First-principles data

formula	space group	theory	atomic volume [Å3/atom]	observed
cubic TaFeP	F-43m	DFT-r2SCAN	14.1	-
monoclinic Sb2OS2	P2_1/m	optB86b-vdW	20.8	Sb2OS2 (P-1): volume 21.36 Å³/atom (diffraction)
orthorhombic CaNiZnSi	Cmcm	DFT-r2SCAN	17.6	-
monoclinic LiBeB	P2_1/m	DFT-r2SCAN	10.6	-
orthorhombic BaYAuTe3	Cmcm	DFT-r2SCAN	32.4	-
trigonal SrSiTeO6	P312	DFT-r2SCAN	12.8	-
tetragonal Y2ScMg4Ir3	P4/mbm	DFT-r2SCAN	20.7	-
Ba2CaI3Cl3	P31m	r2SCAN+rVV10	33.5	-
trigonal SrPb2Cl6	P31m	r2SCAN+rVV10	25.4	-
orthorhombic LaRhIn2	Cmcm	DFT-r2SCAN	23.2	volume 22.85 Å³/atom (diffraction)
alpha-Pb3V2O8	-	r2SCAN+rVV10	14.8	Pb3V2O8 (R-3m): volume 16.27 Å³/atom (diffraction)
monoclinic LiCaFeSb2	P2_1/c	DFT-r2SCAN	25.4	-